compound; symmetry; system; theory; average volume per atom [A^3/atom]; expt.
Co₄MnPt; P2/m; +4.5% uniaxial strain along [100]; PBEsol; 11.9; -
CdBH5; C2/c; -; r2SCAN; 10.1; -
Ag₂CuO₄P; P1; -0.8% uniaxial strain along [001]; BEEF-vdW; 13.8; -
sulfur (S); P1̄; at 0.5 GPa; PET-OMat-S+D3(BJ) (machine-learned potential); 24.5; S (Fddd) at ambient pressure: volume 25.76 Å³/atom (298 K, diffraction)
BrI; Cmcm; started as Cmcm; r2SCAN+D3(BJ); 37.4; -
Ba2SrI6; P-62m; -1.6% uniaxial strain along [11-20]; r2SCAN; 40.8; -
PS; C2/c; at 3 GPa; r2SCAN+D3(BJ); 19.9; -
Nb4LiAlC2; P-6m2; -; r2SCAN; 15.2; -